Simulation summary

* trigonal CsCu3SSe (P3m1): DFT-LDA calculated Eg^dir 1.416 eV
* trigonal B2Al4AsSb5 (P3m1), applied [0001]–[1-100] shear of +4.5%: PET-OMAD-S (machine-learned potential) lowest zone-centre optic mode frequency (negative when imaginary) 32.26 cm-1
* orthorhombic V4Ni (Fmmm): DFT (PBEsol) DOS within ~0.4 eV of EF 1.284 states/eV per atom, largest normal-mode wavenumber at the simulation cell's Brillouin-zone center 304.2 cm-1
* rocksalt MgO, uniaxial [001] strain of -2%: LAK total energy per atom referenced to zero strain 2.485 meV per atom, axial stress under uniaxial loading (tensile positive) -6.287 GPa
* cubic CrMn2Ga (Fm-3m), under biaxial strain of +1.2% in the (001) plane: DFT (PBEsol) (remark: doubtful; without LO-TO splitting) top zone-centre optical mode 278 cm-1
* rhombohedral LiYOSe (R3m): DFT-LDA ΔHf -2.37 eV/atom
* tetragonal In2GaP3 (I-4m2), P = 4 GPa: DFT (PBEsol) volume per atom 22.4 Å^3/atom
* La3Y3Li3Mg2Al (Imm2), on the lattice of La3Y3Zn3Mg2Al: r2SCAN meta-GGA DOS within ~0.4 eV of EF 1.035 states/eV per atom
* tetragonal PbMgSSe (P-4m2): AM05 volume per atom 30.4 Å^3/atom
* L12 Pd3Sn, under biaxial strain of +3% in the (110) plane: rSCAN volume per atom 16.6 Å^3/atom; vs measured: unstrained Pd3Sn (Pm-3m): volume = 15.61 Å³/atom (diffraction)
* rhombohedral ZnHgSi2O6 (R3): SevenNet-l3i5+D3(BJ) (machine-learned potential) volume per atom 9.2 Å^3/atom
* WAl3 (P4/mmm): OFR2 (remark: doubtful) DOS within ~0.2 eV of EF 0.468 states/eV per atom, average band velocity magnitude at EF 6.043 10⁵ m/s